Calculated properties

Br6 Cs1 Na1 Pb2 [P4/mmm]
functional: PBE
conduction-band effective mass: 0.21 m_e

Ag1 Mg1 [R3̄m]
functional: EAM (force field)
remark: doubtful: it relaxed to a cell whose proportions differ from the given one's by over 8%
compression modulus: 64 GPa
experiment: Ag1 Mg1 (beta', Pm-3m): bulk modulus 67.6 GPa (single crystal, 150 K, from single-crystal elastic constants)

Hf1 Ni2 Si4 Zr1 [Pm], ε_biax = +3% in the (001) plane
functional: LDA
unit-cell parameter a: 5.276 Å
b-axis lattice constant: 3.931 Å
lattice constant c: 5.408 Å
volumetric mass density: 7.395 g/cc
mean nearest-neighbour (NN) spacing: 2.452 Å
minimum distance from Ni to its nearest neighbors: 2.347 Å

cubic perovskite BiAlO₃ [Pm3̄m], starting from the Pm-3m structure
functional: MACE-MPA-0 (machine-learned potential)
E_f: -2.16 eV/atom

Al4 S1 Se1 Te2 [P3m1]
functional: PBE+D3(BJ)
E_f: -0.48 eV/atom

Cu7 Mo6 [R3̄m], ε_biax = +2% in the (0001) plane
functional: LDA
D(E) averaged from about 0.4 eV below to about 0.4 eV above EF: 0.802 states/eV per atom
strain energy: 13.54 meV/atom
mean in-plane stress (negative in compression): 8.277 GPa

Nb1 O6 Zr2 [P3̄m1], ε_biax = +3.6% in the (0001) plane
functional: PBEsol
mean atomic volume: 10.8 Å³ per atom

Ga1 In1 O5 Sn1 [P2/m]
functional: HSE06
calculated bandgap: 2.92 eV

CdZn2PAs [P4mm], on the lattice of PbZn2PAs
functional: LDA
D(E) averaged from about 0.2 eV below to about 0.2 eV above EF: 0.289 states/eV per atom

ordered Hf₀.₅Ti₀.₅N [Pmmn], at 3 gigapascals
functional: LDA
Fermi-level density of states: 0.295 states/eV per atom

lithium tetrafluoroaluminate [Cmmm]
functional: PBEsol
conduction-band effective mass: 0.61 m_e

Co1 Ru1 [Cmmm]
functional: SevenNet-l3i5 (machine-learned potential)
remark: doubtful: it relaxed to a cell whose proportions differ from the given one's by over 8%; without LO-TO splitting
highest optical phonon frequency at Γ: 215 cm-1

rock-salt silver chloride [Fm3̄m], [110] axis strained uniaxially by +0.75%
functional: PBEsol
lowest zone-center optical phonon frequency (negative if imaginary): 113.8 cm-1
⟨ε∞⟩: 5.468
long-wavelength index of refraction (isotropic average): 2.338
experiment: unstrained AgCl (Fm-3m): electronic permittivity 4, refractive index 2.071 (at 589.3 nm)

La4 Ni1 O8 Pd1 [C2/m], at 4.5 gigapascals
functional: PBE
remark: not the ground state
net spin moment: 0.09 μ_B/atom

3R-WS2 [R3m]
functional: PBE+D3(BJ)
hole eff. mass (directional harmonic avg.): 0.625 m_e
experiment: WS2 (single layer, P63/mmc): hole mass 0.4 m_e (monolayer, film, 110 K, ARPES)

Nb2W2Se7Te [Cm], +3% biaxial strain in the (100) plane, other dimensions held
functional: PBE+D3(BJ)
strain energy: 21.72 meV/atom
mean in-plane stress (negative in compression): 5.421 GPa